Within HSE06@PBE, tetragonal strontium tin hafnium oxide (SrSnHf2O6) (#123) (pressurized to 2 GPa) is found to have a calculated smallest direct gap of 4.173 eV.

RhCo (P-6m2) was studied in DFT-PBE, where its lattice constant a equals 2.657 Å, its lattice constant c equals 4.195 Å, its density equals 10.48 g/cm³, its mean distance to the nearest neighbour equals 2.599 Å and its shortest distance from Rh to another atom equals 2.599 Å.

rhombohedral sodium yttrium fluoride (#166) was studied in DFT-PBEsol, where its elastic constant C33 equals 68.07 GPa, its elastic constant C44 equals 27.37 GPa, its Poisson's ratio (Hill average) equals 0.251, its longitudinal speed of sound in a polycrystal equals 5.105 km/s, its transverse speed of sound in a polycrystal equals 2.942 km/s and its elastic Debye temperature equals 406.1 K.

Within PBE0@PBE, tetragonal thallium cadmium tin telluride (Tl2CdSnTe4) (#121) (-1.5% strain applied along the [110] axis) is found to have a calculated smallest direct gap of 1.636 eV.

As measured, unstrained W0.5Mo0.5S2 (alloy, P63/mmc) has a band gap of 1.4 eV (photoluminescence at ambient conditions). hexagonal ordered W0.5Mo0.5S2 (#187) ((0001) in-plane biaxial strain of +1%) was studied in mBJ, where its calculated band gap equals 0.81 eV.

Within DFT-PBEsol, Ca2ZrTiO6 (P4mm) is found to have a static dielectric constant of 25.9.

trigonal ordered Sn0.25Si0.25Ge0.5 (#156) (P3m1 ordered phase, 25% dissimilar pairs) was studied in GFN1-xTB (tight binding), where its energy relative to the P31m order equals 29.26 meV/atom.

Within DFT (LDA), monoclinic molybdenum vanadium tin selenide (MoVSn2Se8) (#10) (remark: doubtful: it includes the strain energy of another functional's geometry) is found to have a formation energy of -0.38 eV/atom.